| formula | space group | system | method | remark | result | experimental value |
|---|---|---|---|---|---|---|
| BaCoN | Cmcm | - | DFT-r2SCAN | - | formation energy -0.52 eV/atom | - |
| cesium sodium aluminum fluoride Cs2NaAlF6 | R-3m | - | DFT-PBE | - | density 4.11 g/cm³; energy above competing phases -25 meV/atom; cohesive energy 4.44 eV/atom | - |
| Lu2AuO2F3 | R-3m | - | DFT-HSE06 | - | formation energy -3.18 eV/atom | - |
| Na3SbO4 | P2/c | - | r²SCAN+rVV10 | - | density 4.42 g/cm³; energy above competing phases -104 meV/atom; cohesive energy 4.07 eV/atom | - |
| copper aluminum selenide CuAlSe2 | P-42c | - | DFT-r2SCAN | - | electronic permittivity by r2SCAN 6.95 | CuAlSe2 (I-42d): electronic permittivity 6.3 (298 K, from refractive index squared) |
| NiB3P5 | Pmma | - | DFT-PBE | - | bulk modulus 147 GPa | - |
| Lu2NbO5(OH) | P21 | - | DFT-r2SCAN | - | formation energy -3.06 eV/atom | - |
| rubidium aluminum niobium oxide RbAl2NbO6 | P-31m | - | r²SCAN+rVV10 | - | magnetic moment 0.00 μB/atom | - |
| V5C2N3 | I4/mmm | - | DFT-r2SCAN | - | formation energy -0.94 eV/atom | - |
| Ti-V compound TiV | Pm-3m | - | DFT-PBE | - | largest atomic moment 1.62 μB; magnetisation 0.00 T; size of the spin polarisation at Fermi level 0.0 %; lead of parallel spins over the best other order -109 meV per magnetic atom | - |
| CaEu(CO3)2 | R-3 | - | DFT-r2SCAN | - | formation energy -2.39 eV/atom | - |
| Ti2NbPb | P42/mmc | - | DFT-r2SCAN | - | magnetic moment 0.53 μB/atom | - |
| magnesium hafnium platinum antimonide MgHfPt2Sb2 | I-42d | - | optB86b-vdW | - | density 10.86 g/cm³; energy above competing phases -72 meV/atom; states at Fermi level 0.01 per eV per atom | - |
| ScUO3 | Pnma | - | r²SCAN+U | - | volume 13.1 Å³/atom | - |
| Sc-Mg-Cu compound Sc2MgCu2 | P4/mbm | - | DFT-r2SCAN | - | formation energy -0.23 eV/atom | - |
| potassium beryllium phosphide K4BeP2 | R-3m | - | DFT-PBE | - | density 1.65 g/cm³; energy above competing phases -73 meV/atom; cohesive energy 2.42 eV/atom | - |
| α-NaFeO2-type KBiSe2 | - | - | DFT-PBE | - | volume 31.4 Å³/atom | volume 30.22 Å³/atom (298 K, diffraction) |
| La-Fe-Rh compound LaFeRh4 | Cmmm | - | DFT-PBE | - | largest atomic moment 2.67 μB; magnetisation 0.00 T; size of the spin polarisation at Fermi level 0.0 %; lead of parallel spins over the best other order -6 meV per magnetic atom | - |
| manganese vanadium oxide Mn2VO4 | Imma | - | DFT-r2SCAN | - | volume 11.0 Å³/atom | - |
| AlO(OH) | Fdd2 | - | DFT-r2SCAN | - | calculated least direct gap 6.94 eV | - |
| Mn3Zn2 | I4/mmm | - | DFT-r2SCAN | - | volume 14.3 Å³/atom | - |
| sodium strontium arsenide NaSrAs | F-43m | - | r²SCAN+rVV10 | - | density 3.35 g/cm³; cohesive energy 3.08 eV/atom | - |
| half-Heusler ScPtBi | - | - | DFT-r2SCAN | - | volume 22.8 Å³/atom | - |
| KNi2(PO4)2 | R-3 | - | DFT-r2SCAN | the magnetic order is undecided | magnetic moment 0.23 μB/atom | - |
| thorium titanium nitride ThTi2N4 | R-3m | - | PET-MAD, harmonic, on a structure that the potential relaxed and DFT didn't | - | lowest optical phonon at Γ (negative if imaginary) by a learned potential 118 cm⁻¹; highest phonon at Γ without the LO shift by a learned potential 801 cm⁻¹; lowest phonon among the waves that double the cell (negative if imaginary) by a learned potential 42 cm⁻¹; most imaginary phonon (negative, or 0 if there is none) by a learned potential 0 cm⁻¹; top of the phonon spectrum by a learned potential 802 cm⁻¹; mean phonon frequency by a learned potential 369 cm⁻¹ | - |
| Lu-Mn-Ru compound Lu2Mn3Ru | P63/mmc | - | DFT-r2SCAN | - | density 9.66 g/cm³; cohesive energy 4.37 eV/atom; states at Fermi level 0.945 per eV per atom | - |
| manganese cobalt nickel germanide MnCoNiGe | F-43m | transition: Curie | PBE force theorem, Monte Carlo | - | Curie temperature by the force theorem 553 K | - |
| barium palladium platinum boride Ba2PdPt2B2 | Cmcm | - | DFT-r2SCAN | - | formation energy -0.53 eV/atom | - |
| potassium gold telluride KAuTe | Pmma | - | DFT-r2SCAN | - | volume 36.5 Å³/atom | KAuTe (P63/mmc): volume 30.36 Å³/atom (diffraction) |
| rosiaite-type CaSb2O6 | - | - | DFT-r2SCAN | - | bulk modulus 110 GPa | - |
| barium samarium iron oxide BaSmFe2O5 | P4/mmm | - | r²SCAN+U | - | volume 13.1 Å³/atom | - |
| Hf3Ni3Sb4 | I-43d | - | r²SCAN+rVV10 | - | bulk modulus 139 GPa | - |